Calculated properties

| compound | symmetry | system | functional | remark | result | experiment |
|---|---|---|---|---|---|---|
| Mg2TiO4 | P4122 | - | DFT-HSE06 | - | theoretical largest gap near E_F 5.181 eV; theoretical ε(lowest unoccupied) − ε(highest occupied) 5.181 eV | - |
| Ag2ZnSiS4 | Pc | Bi on the S site (Bi_S) (site 4 of 4), substituted fraction x = 1/16 | DFT-PBEsol | doubtful | theoretical largest gap near E_F 0.652 eV | undoped Ag2ZnSiS4 (Pc): optical gap = 3.28 eV (at an unstated temperature, by diffuse reflectance spectroscopy) |
| SrBi2SnO6 | R3 | neutral O interstitial, 30-atom cell | vdW-DF3-opt2 | - | theoretical largest gap near E_F 2.649 eV; theoretical ε(lowest unoccupied) − ε(highest occupied) 2.649 eV | - |
| Ga6P5As | P-4m2 | Se on the P site (Se_P) (site 3 of 3), substituted fraction x = 1/20 | DFT-HSE06 | - | theoretical largest gap near E_F 1.775 eV; theoretical ε(lowest unoccupied) − ε(highest occupied) 0.000 eV | - |
| K2Li3Br5 | C2/m | neutral Br vacancy (V_Br) (site 2 of 3), calculated in a cell of 30 atoms | vdW-DF | - | theoretical largest gap near E_F 3.358 eV; theoretical ε(lowest unoccupied) − ε(highest occupied) 0.682 eV | - |
| Zr3Ge2SiN8 | Imm2 | neutral Ge vacancy (V_Ge), calculated in a cell of 28 atoms | DFT-HSE06 | doubtful: the cell, or its vacuum, may be too small for this result | theoretical largest gap near E_F 2.306 eV; theoretical ε(lowest unoccupied) − ε(highest occupied) 2.306 eV | - |
| Mg2SiO4 | P-3m1 | Co on the Mg site (Co_Mg) (site 2 of 2), substituted fraction x = 1/12 | DFT-PBEsol | doubtful | theoretical largest gap near E_F 1.408 eV | undoped Mg2SiO4 (forsterite, Pnma): optical gap = 7.5 eV (single crystal, onset of absorption, possibly excitonic, band gap may be higher, optical transmission) |
| Fr2RbSb | P6_3/mmc | Bi on the Sb site (Bi_Sb), substituted fraction x = 1/8 | r²SCANh | - | theoretical largest gap near E_F 0.424 eV; theoretical ε(lowest unoccupied) − ε(highest occupied) 0.424 eV | - |
| MgMnTeO6 | P312 | - | PBEsol+SOC | not the ground state | theoretical largest gap near E_F 1.139 eV; theoretical ε(lowest unoccupied) − ε(highest occupied) 1.139 eV | - |
| H2CuFe2As2O10 | P-1 | - | DFT-HSE06 | not the ground state; doubtful | theoretical largest gap near E_F 3.583 eV; theoretical ε(lowest unoccupied) − ε(highest occupied) 3.583 eV; maximum site-projected spin moment 4.260 μ_B | - |
| YAlO3 | R-3c | Sc substituting for Y, 1 in 8 | DFT-HSE06 | - | theoretical largest gap near E_F 6.313 eV; theoretical ε(lowest unoccupied) − ε(highest occupied) 6.313 eV | - |
| BeCN2 | I-4m2 | - | DFT-r2SCAN | - | theoretical largest gap near E_F 4.130 eV; theoretical ε(lowest unoccupied) − ε(highest occupied) 4.130 eV | - |